* cubic BaFeO3 [Pm-3m], +0.5% biaxial strain in the (001) plane: GGA-PBEsol volumetric mass density 6.760 g/cm^3, mean nearest-neighbor separation 2.107 angstrom, smallest first-neighbour distance of iron 1.937 angstrom, distance from iron to the furthest atom in its first coordination sphere 1.955 angstrom, strain along the (001) plane normal -0.407 %; vs measured: unstrained BaFeO3 (perovskite type): density 6.303 g/cm³ (X-ray cell volume)
* MoP [P6_3/mmc], starting prototype: NiAs: GGA-PBEsol volumetric mass density 7.439 g/cm^3, mean nearest-neighbor separation 2.443 angstrom, a 3.195 angstrom, c lattice constant 6.408 angstrom, minimum distance from Mo to any other atom 2.443 angstrom; vs measured: MoP (P-6m2): density 7.5 g/cm³
* HfSi5N8 [Pm]: r²SCAN volumetric mass density 4.495 g/cm^3, mean nearest-neighbor separation 1.748 angstrom, a 7.762 angstrom, unit cell dimension b 2.982 angstrom, c lattice constant 7.807 angstrom, conventional-cell β 118.2 °
* C5Si7 [Cm]: GGA-PBEsol volumetric mass density 2.954 g/cm^3, mean nearest-neighbor separation 1.868 angstrom, a 10.44 angstrom, unit cell dimension b 3.140 angstrom, c lattice constant 9.554 angstrom, conventional-cell β 112.9 °
* CaPbTi2O6 [P4/mmm]: GGA-PBEsol volumetric mass density 6.206 g/cm^3, mean nearest-neighbor separation 2.102 angstrom, a 5.499 angstrom, c lattice constant 3.885 angstrom, average distance from the Ca site to its 12 nearest neighbors 2.729 angstrom
* PbSrNb2O6 [I-42m]: GGA-PBE volumetric mass density 7.109 g/cm^3, mean nearest-neighbor separation 2.180 angstrom, a 5.742 angstrom, c lattice constant 8.169 angstrom, average distance from the Nb site to its 6 nearest neighbors 2.042 angstrom
* AgTlSe [Pnma]: r²SCAN volumetric mass density 8.744 g/cm^3, mean nearest-neighbor separation 2.863 angstrom, a 8.418 angstrom, unit cell dimension b 4.669 angstrom, c lattice constant 7.562 angstrom, average distance from the Se site to its 4 nearest neighbors 2.778 angstrom; vs measured: density 8.93 g/cm³ (TiNiSi type, X-ray diffraction), a = 7.476, b = 4.638, c = 8.69 Å (on the paper's own axes)
* Pb2FeNbO6 [Amm2]: GGA-PBE volumetric mass density 8.183 g/cm^3, mean nearest-neighbor separation 2.040 angstrom, a 8.214 angstrom, unit cell dimension b 5.664 angstrom, c lattice constant 5.750 angstrom, average distance from the Pb site to its 12 nearest neighbors 2.886 angstrom; vs measured: PbNb0.5Fe0.5O3 (alloy, rhombohedral perovskite, R3m): density 8.47 g/cm³ (ceramic, 298 K, X-ray density, X-ray diffraction)
* hcp Cu [P6_3/mmc]: DFT-LDA volumetric mass density 9.596 g/cm^3, mean nearest-neighbor separation 2.496 angstrom, a 2.496 angstrom, c lattice constant 4.075 angstrom, minimum distance from Cu to any other atom 2.496 angstrom; vs measured: Cu (Fm-3m): density 8.93 g/cm³ (wire)
* SrAl2ZrO6 [R32]: GGA-PBEsol volumetric mass density 5.359 g/cm^3, mean nearest-neighbor separation 1.956 angstrom, a 5.261 angstrom, c lattice constant 12.75 angstrom, average distance from the Zr site to its 3 nearest neighbors 2.066 angstrom
* SnC [R3m]: GGA-PBEsol volumetric mass density 6.812 g/cm^3, mean nearest-neighbor separation 2.179 angstrom, a 3.558 angstrom, c lattice constant 61.05 angstrom, average distance from the Sn site to its 4 nearest neighbors 2.179 angstrom
* SrBPF10 [P-62m]: GGA-PBE volumetric mass density 2.961 g/cm^3, mean nearest-neighbor separation 1.616 angstrom, a 10.17 angstrom, c lattice constant 5.996 angstrom, average distance from the Sr site to its 9 nearest neighbors 2.595 angstrom
* zinc-blende LiI: GGA-PBEsol volumetric mass density 3.501 g/cm^3, mean nearest-neighbor separation 2.742 angstrom, a 6.332 angstrom, average distance from the Li site to its 4 nearest neighbors 2.742 angstrom; vs measured: LiI (Fm-3m): density 4.06 g/cm³ (activated scintillator)
* InAgS [Cmme]: DFT-LDA volumetric mass density 5.124 g/cm^3, mean nearest-neighbor separation 2.435 angstrom, a 5.742 angstrom, unit cell dimension b 9.915 angstrom, c lattice constant 5.800 angstrom, average distance from the Ag site to its 2 nearest neighbors 2.294 angstrom
* V2HfCN2 [P3m1]: GGA-PBEsol volumetric mass density 9.222 g/cm^3, mean nearest-neighbor separation 2.096 angstrom, a 3.031 angstrom, c lattice constant 7.254 angstrom, average distance from the V site to its 6 nearest neighbors 2.087 angstrom
* ZrSi2-type HfSi2: GGA-PBEsol volumetric mass density 8.187 g/cm^3, mean nearest-neighbor separation 2.553 angstrom, a 3.650 angstrom, unit cell dimension b 14.35 angstrom, c lattice constant 3.636 angstrom, minimum distance from Hf to any other atom 2.672 angstrom; vs measured: density 8.02 g/cm³, a = 3.672, b = 14.57, c = 3.641 Å (diffraction, on the paper's own axes)
* RbAu [Pm-3m], +1.5% biaxial strain in the (001) plane: GGA-PBE volumetric mass density 6.224 g/cm^3, mean nearest-neighbor separation 3.658 angstrom, smallest first-neighbour distance of gold 3.658 angstrom, distance from gold to the furthest atom in its first coordination sphere 3.658 angstrom, strain along the (001) plane normal -0.960 %; vs measured: unstrained RbAu (CsCl type, Pm-3m): density 6.78 g/cm³
* CdZnSe2 [P3m1]: GGA-PBEsol volumetric mass density 5.537 g/cm^3, mean nearest-neighbor separation 2.512 angstrom, a 4.123 angstrom, c lattice constant 20.52 angstrom, average distance from the Se site to its 4 nearest neighbors 2.541 angstrom
* HfZr2GeO8 [Pmm2]: GGA-PBE volumetric mass density 6.905 g/cm^3, mean nearest-neighbor separation 2.018 angstrom, a 3.541 angstrom, unit cell dimension b 3.557 angstrom, c lattice constant 10.72 angstrom, average distance from the Ge site to its 4 nearest neighbors 1.981 angstrom
* Pb2TiCrO6 [P4/mmm]: DFT-LDA volumetric mass density 8.972 g/cm^3, mean nearest-neighbor separation 2.060 angstrom, a 3.835 angstrom, c lattice constant 7.681 angstrom, average distance from the Cr site to its 6 nearest neighbors 1.904 angstrom
* Sc2O3 [R-3]: GGA-PBEsol volumetric mass density 3.775 g/cm^3, mean nearest-neighbor separation 2.051 angstrom, a 5.360 angstrom, c lattice constant 14.63 angstrom, average distance from the Sc site to its 6 nearest neighbors 2.121 angstrom; vs measured: Sc2O3 (cubic, Ia-3): density 3.91 g/cm³ (single crystal)
* RuIrSi4 [P4/mmm]: GGA-PBEsol volumetric mass density 7.464 g/cm^3, mean nearest-neighbor separation 2.439 angstrom, a 3.978 angstrom, c lattice constant 5.701 angstrom, average distance from the Ir site to its 8 nearest neighbors 2.460 angstrom
* Sr4Hf3O10 [I4/mmm]: GGA-PBE volumetric mass density 6.894 g/cm^3, mean nearest-neighbor separation 2.212 angstrom, a 4.146 angstrom, c lattice constant 29.32 angstrom, average distance from the Hf site to its 6 nearest neighbors 2.077 angstrom
* CuNdO2 [I4_1/amd]: GGA-PBE volumetric mass density 6.697 g/cm^3, mean nearest-neighbor separation 2.290 angstrom, a 4.454 angstrom, c lattice constant 11.99 angstrom, average distance from the Cu site to its 4 nearest neighbors 2.290 angstrom
* YMg2 [P63/mmc]: DFT-LDA volumetric mass density 3.127 g/cm^3, mean nearest-neighbor separation 3.087 angstrom, a 5.930 angstrom, c lattice constant 9.591 angstrom, average distance from the Y site to its 16 nearest neighbors 3.500 angstrom; vs measured: a = 6.037 Å (MgZn2 type)
* ZrTiSe4 [P-4m2]: GGA-PBE volumetric mass density 5.482 g/cm^3, mean nearest-neighbor separation 2.641 angstrom, a 4.562 angstrom, c lattice constant 6.621 angstrom, average distance from the Se site to its 2 nearest neighbors 2.641 angstrom
* HfNb [C2/m]: GGA-PBEsol volumetric mass density 11.69 g/cm^3, mean nearest-neighbor separation 2.811 angstrom, a 10.14 angstrom, unit cell dimension b 4.728 angstrom, c lattice constant 5.914 angstrom, conventional-cell β 125.3 °
* Ca2ZrTiO6 [R3m]: GGA-PBEsol volumetric mass density 4.121 g/cm^3, mean nearest-neighbor separation 2.026 angstrom, a 5.595 angstrom, c lattice constant 14.06 angstrom, minimum distance from Ti to any other atom 1.877 angstrom
* LiAlF4 [P-43m]: GGA-PBEsol volumetric mass density 2.578 g/cm^3, mean nearest-neighbor separation 1.728 angstrom, a 4.137 angstrom, average distance from the Al site to its 4 nearest neighbors 1.696 angstrom
* Ru2N [R-3m]: r²SCAN volumetric mass density 10.85 g/cm^3, mean nearest-neighbor separation 2.125 angstrom, a 2.749 angstrom, c lattice constant 15.17 angstrom, average distance from the Ru site to its 3 nearest neighbors 2.125 angstrom
* Mg2Sn2S3Se [Pm]: GGA-PBEsol volumetric mass density 4.453 g/cm^3, mean nearest-neighbor separation 2.702 angstrom, a 6.772 angstrom, unit cell dimension b 3.912 angstrom, c lattice constant 6.875 angstrom, conventional-cell β 109.2 °
* CoPt2NiAl4 [Pm]: r²SCAN volumetric mass density 9.691 g/cm^3, mean nearest-neighbor separation 2.446 angstrom, a 5.151 angstrom, unit cell dimension b 3.931 angstrom, c lattice constant 5.508 angstrom, conventional-cell β 108.9 °